First-principles data

crystal, symmetry, case, theory, result, measured
γ-MoC, P-6m2, -, PBEsol, elastic constant C13 178.1 GPa; elastic constant C33 899.5 GPa; elastic constant C44 274.4 GPa; Drude plasma energy (mean over directions) 4.286 eV; Drude plasma energy (in the basal plane) 4.441 eV; Drude plasma energy (along c) 3.959 eV, -
trigonal Al3As2Sb, "P3m1, #156", -, LDA, elastic constant C13 34.01 GPa; elastic constant C33 134.4 GPa; elastic constant C44 33.71 GPa; Poisson's ratio (Hill average) 0.258; Vickers hardness (empirical estimate) 5.797 GPa; longitudinal speed of sound in a polycrystal 5.414 km/s, -
wurtzite CdSe, P63mc, -, PBEsol, elastic constant C13 38.03 GPa; elastic constant C33 82.38 GPa; elastic constant C44 12.69 GPa; Poisson's ratio (Hill average) 0.370; longitudinal speed of sound in a polycrystal 3.576 km/s; transverse speed of sound in a polycrystal 1.623 km/s, "C13 = 39.3 GPa (at room temperature, on a single crystal), C33 = 83.6 GPa (hexagonal), C44 = 13.4 GPa, Poisson's ratio = 0.37, longitudinal speed of sound = 3.86 km/s (single crystal, 300 K, piezoelectrically active mode), transverse speed of sound = 1.59 km/s"
tetragonal CuO, "P4_2/mmc, #131", -, r2SCAN, elastic constant C13 139.4 GPa; elastic constant C33 383.9 GPa; elastic constant C44 8.23 GPa; Poisson's ratio (Hill average) 0.435; longitudinal speed of sound in a polycrystal 5.649 km/s; transverse speed of sound in a polycrystal 1.918 km/s, "CuO (C2/c): Poisson's ratio = 0.31 (polycrystal, measured elastic data extrapolated to full density)"
trigonal ordered Mg0.5Hg0.5Te, "P3m1, #156", -, WC, elastic constant C13 27.08 GPa; elastic constant C33 59.11 GPa; elastic constant C44 8.99 GPa; Poisson's ratio (Hill average) 0.367; longitudinal speed of sound in a polycrystal 3.043 km/s; transverse speed of sound in a polycrystal 1.394 km/s, -
tetragonal Li6BiAs, "P4/mmm, #123", -, PBEsol, elastic constant C13 26.67 GPa; elastic constant C33 50.61 GPa; elastic constant C44 48.81 GPa; Poisson's ratio (Hill average) 0.184; longitudinal speed of sound in a polycrystal 4.172 km/s; transverse speed of sound in a polycrystal 2.596 km/s, -
hexagonal BaScBO3F2, "P-62c, #190", -, PBEsol, elastic constant C13 35.27 GPa; elastic constant C33 96.06 GPa; elastic constant C44 38.82 GPa, -
tetragonal ordered InP0.8As0.2, "I-4, #82", -, PBE+D3, elastic constant C13 47.98 GPa; elastic constant C33 86.00 GPa; elastic constant C44 39.71 GPa, -
hexagonal ordered In0.5Ga0.5Se, "P6_3mc, #186", -, PBE+D3(BJ), elastic constant C13 10.42 GPa; elastic constant C33 61.67 GPa; elastic constant C44 10.02 GPa, -
rhombohedral CaMgSeTe, "R3m, #160", -, revPBE+D3(BJ), elastic constant C13 34.97 GPa; elastic constant C33 90.80 GPa; elastic constant C44 41.90 GPa, -
rhombohedral AlGaS3, "R32, #155", -, PBEsol, elastic constant C13 56.45 GPa; elastic constant C33 171.3 GPa; elastic constant C44 35.76 GPa; Poisson's ratio (Hill average) 0.306; longitudinal speed of sound in a polycrystal 6.562 km/s; transverse speed of sound in a polycrystal 3.469 km/s, -
tetragonal HgSc2S4, "P-42m, #111", -, PBE, elastic constant C13 21.19 GPa; elastic constant C33 30.92 GPa; elastic constant C44 13.12 GPa; Poisson's ratio (Hill average) 0.329; longitudinal speed of sound in a polycrystal 3.324 km/s; transverse speed of sound in a polycrystal 1.677 km/s, -
Cs2TeCl3Br3, R3m, -, PBEsol, elastic constant C13 6.19 GPa; elastic constant C33 21.29 GPa; elastic constant C44 5.80 GPa; Poisson's ratio (Hill average) 0.261; longitudinal speed of sound in a polycrystal 2.207 km/s; transverse speed of sound in a polycrystal 1.255 km/s, -
TiZrC2, P4/mmm, on the lattice of TiTaC2, revPBE, elastic constant C13 141.8 GPa; elastic constant C33 661.7 GPa; elastic constant C44 174.3 GPa; Poisson's ratio (Hill average) 0.235; longitudinal speed of sound in a polycrystal 9.678 km/s; transverse speed of sound in a polycrystal 5.695 km/s, -
hexagonal MoSeTe, "P6_3mc, #186", -, rev-vdW-DF2, elastic constant C13 12.55 GPa; elastic constant C33 49.96 GPa; elastic constant C44 15.08 GPa; Poisson's ratio (Hill average) 0.227, -
hexagonal CdS, "P6_3mc, #186", lattice fixed to that of CdSe, PBE, elastic constant C13 12.39 GPa; elastic constant C33 55.81 GPa; elastic constant C44 16.14 GPa; Poisson's ratio (Hill average) 0.230; longitudinal speed of sound in a polycrystal 3.580 km/s; transverse speed of sound in a polycrystal 2.119 km/s, "unstrained CdS (B4 (α-ZnS type), P63mc): C13 = 45.67 GPa (300 K); unstrained CdS (P63mc): Poisson's ratio = 0.38, longitudinal speed of sound = 4.5 km/s (single crystal, 300 K, piezoelectrically active mode), transverse speed of sound = 1.76 km/s; unstrained CdS (hexagonal, P63mc): C33 = 93.6 GPa (single crystal, constant electric field), C44 = 14.7 GPa (single crystal, 293 K, ultrasonic)"
tetragonal LuIn2Ga, "P4/mmm, #123", -, PW91, elastic constant C13 46.39 GPa; elastic constant C33 84.48 GPa; elastic constant C44 27.00 GPa; Poisson's ratio (Hill average) 0.316; longitudinal speed of sound in a polycrystal 3.257 km/s; transverse speed of sound in a polycrystal 1.690 km/s, -
Al2AsSb, P3m1, -, PBEsol+D3, elastic constant C13 32.57 GPa; elastic constant C33 135.4 GPa; elastic constant C44 26.41 GPa; Poisson's ratio (Hill average) 0.280; Vickers hardness (empirical estimate) 4.935 GPa; longitudinal speed of sound in a polycrystal 5.170 km/s, -
tetragonal TiTaRu2, "P4/mmm, #123", -, PBEsol, elastic constant C13 218.8 GPa; elastic constant C33 323.1 GPa; elastic constant C44 93.87 GPa, -
tetragonal BiInN2, "P4/mmm, #123", -, PBEsol, elastic constant C13 84.33 GPa; elastic constant C33 254.7 GPa; elastic constant C44 72.50 GPa; Poisson's ratio (Hill average) 0.273; longitudinal speed of sound in a polycrystal 4.986 km/s; transverse speed of sound in a polycrystal 2.786 km/s, -
GeAl2HfO6, P4/mmm, -, PBE, elastic constant C13 118.5 GPa; elastic constant C33 342.4 GPa; elastic constant C44 111.7 GPa; Poisson's ratio (Hill average) 0.255; longitudinal speed of sound in a polycrystal 7.303 km/s; transverse speed of sound in a polycrystal 4.190 km/s, -
tetragonal ordered Mg0.25Hg0.25Zn0.5Te, "P-4m2, #115", -, PBE, elastic constant C13 31.21 GPa; elastic constant C33 53.21 GPa; elastic constant C44 22.00 GPa; Poisson's ratio (Hill average) 0.311; longitudinal speed of sound in a polycrystal 3.300 km/s; transverse speed of sound in a polycrystal 1.728 km/s, -
tetragonal HfGeO4, "I-4m2, #119", -, PBE, elastic constant C13 132.0 GPa; elastic constant C33 250.7 GPa; elastic constant C44 46.61 GPa; Poisson's ratio (Hill average) 0.348; longitudinal speed of sound in a polycrystal 6.105 km/s; transverse speed of sound in a polycrystal 2.947 km/s, -
HgBeS2, P3m1, -, PBEsol, elastic constant C13 50.14 GPa; elastic constant C33 182.9 GPa; elastic constant C44 28.53 GPa, -
hexagonal BaAlSi, "P-6m2, #187", -, PBEsol, elastic constant C13 23.53 GPa; elastic constant C33 74.86 GPa; elastic constant C44 38.45 GPa; Poisson's ratio (Hill average) 0.199; longitudinal speed of sound in a polycrystal 5.115 km/s; transverse speed of sound in a polycrystal 3.137 km/s, -
Al5InN6, P4/mmm, -, PBEsol, elastic constant C13 152.0 GPa; elastic constant C33 376.4 GPa; elastic constant C44 231.3 GPa; Poisson's ratio (Hill average) 0.200; longitudinal speed of sound in a polycrystal 9.659 km/s; transverse speed of sound in a polycrystal 5.915 km/s, -
tetragonal MoP, "I4_1md, #109", -, PBEsol, elastic constant C13 167.6 GPa; elastic constant C33 326.5 GPa; elastic constant C44 111.8 GPa; Poisson's ratio (Hill average) 0.284; longitudinal speed of sound in a polycrystal 7.345 km/s; transverse speed of sound in a polycrystal 4.036 km/s, -
tetragonal LaTi2TaO8, "I-4m2, #119", -, PBE, elastic constant C13 111.2 GPa; elastic constant C33 359.4 GPa; elastic constant C44 32.98 GPa; Poisson's ratio (Hill average) 0.359; longitudinal speed of sound in a polycrystal 6.530 km/s; transverse speed of sound in a polycrystal 3.061 km/s, -
trigonal ordered Ga0.625Sc0.375N, "P3m1, #156", -, PBE, elastic constant C13 99.32 GPa; elastic constant C33 246.6 GPa; elastic constant C44 51.45 GPa; Poisson's ratio (Hill average) 0.311; longitudinal speed of sound in a polycrystal 7.065 km/s; transverse speed of sound in a polycrystal 3.701 km/s, -
ScYAl2O6, P-3m1, -, PBE, elastic constant C13 142.5 GPa; elastic constant C33 281.1 GPa; elastic constant C44 130.2 GPa; Poisson's ratio (Hill average) 0.286; longitudinal speed of sound in a polycrystal 8.540 km/s; transverse speed of sound in a polycrystal 4.679 km/s, -
trigonal PbMg2SSe2, "P-3m1, #164", -, PBE, elastic constant C13 38.96 GPa; elastic constant C33 108.2 GPa; elastic constant C44 38.23 GPa, -
Ag4ClI3, P3m1, -, PBE+D3(BJ), elastic constant C13 12.14 GPa; elastic constant C33 28.30 GPa; elastic constant C44 6.00 GPa, -